* Hf3SnO8 (space group Amm2), +2.4% biaxial strain in the (001) plane: LDA d_max from Sn to its first coordination shell 2.088 Å, lattice strain Δd/d_0 of the (001) planes -1.050 %
* bismuth titanium aluminum oxide Bi2TiAlO6 (space group P4/mmm, no. 123): r²SCAN mean atomic volume 11.5 Å³ per atom
* TaSbO5 (space group I4mm), at 3 GPa: PBE0@PBE theoretical bandgap 4.66 eV
* HfTiO4 (space group Pmmm): r²SCAN d_max from Ti to its first coordination shell 2.044 Å
* Sr2NiMoO6 (space group I4/m): LDA+U maximum site-projected spin moment 1.772 μ_B; vs lab value: ordered moment = 1.88 μB (for Ni, 20 K, neutron powder diffraction)
* sodium strontium tantalum oxide NaSrTa2O6 (space group Cmmm, no. 65), +2% biaxial strain in the (001) plane: PET-OMAD-S (machine-learned potential) (remark: doubtful) mean atomic volume 13.0 Å³ per atom
* In3P2As (space group P3m1, no. 156), -1% biaxial strain in the (0001) plane: SevenNet-l3i5 (machine-learned potential) elastic strain energy 2.004 meV per atom, mean in-plane stress (negative in compression) -1.194 GPa
* cubic perovskite barium zirconium oxide, +1.5% biaxial strain in the (001) plane, other dimensions held: LDA (remark: without LO-TO splitting) top zone-centre optical mode 510 cm-1; vs lab value: unstrained BaZrO3 (cubic perovskite, Pm-3m): highest zone-centre phonon = 520 cm⁻¹ (ceramic, IR spectroscopy)